monoclinic double perovskite Sr2YNbO6: theory against experiment

Band gap
- experiment: 3.9 eV (powder, diffuse reflectance)
- calculated, DFT-r2SCAN: 3.84 eV
- calculated, B3LYP: 5.20 eV
- calculated, PBE0: 5.70 eV
- calculated, RPBE: 3.32 eV
- calculated, DFT-PBE: 3.35 eV
- calculated, r2SCANh: 4.72 eV
- calculated, GW (G₀W₀@r2SCAN): 5.42 eV
- calculated, DFT-HSE06: 4.89 eV
- calculated, G0W0 with spin-orbit coupling: 5.41 eV
- calculated, HSE06+D3: 5.00 eV
- calculated, HSEsol: 4.95 eV
- calculated, DFT-PBEsol: 3.38 eV
- calculated, DFT (LDA): 3.41 eV
- calculated, r2SCAN+rVV10: 3.85 eV

Volume
- experiment: 14.05 Å³/atom (293 K, diffraction)
- calculated, RPBE: 14.74 Å³/atom
- calculated, r2SCAN+D4: 14 Å³/atom
- calculated, DFT (LDA): 13.47 Å³/atom
- calculated, revPBE+D3: 14.09 Å³/atom
- calculated, HSEsol: 13.66 Å³/atom
- calculated, revPBE: 14.63 Å³/atom
- calculated, DFT-PBE: 14.35 Å³/atom
- calculated, DFT-HSE06: 13.99 Å³/atom
- calculated, HSE06+D3: 13.63 Å³/atom
- calculated, r2SCANh: 14 Å³/atom
- calculated, r2SCAN+D3: 13.96 Å³/atom
- calculated, PBE0: 13.99 Å³/atom
- calculated, DFT-PBEsol: 13.85 Å³/atom
- calculated, DFT-r2SCAN: 14.09 Å³/atom

Static dielectric constant
- experiment: 32 (ceramic, microwave frequency)
- calculated, DFT-PBEsol: 32.6
- calculated, DFT-PBE: 37.4
- calculated, DFT-HSE06: 31.9
- calculated, revPBE: 43.2
- calculated, RPBE: 45.7
- calculated, DFT-r2SCAN: 30.7
- calculated, PBE0: 31.6
- calculated, HSE06+D3: 27.6
- calculated, r2SCAN+rVV10: 28.9
- calculated, r2SCAN0: 28
- calculated, PBE+D3: 33.2
- calculated, r2SCANh: 29.6
- calculated, r2SCAN+D3: 29.3
- calculated, DFT (LDA): 29.1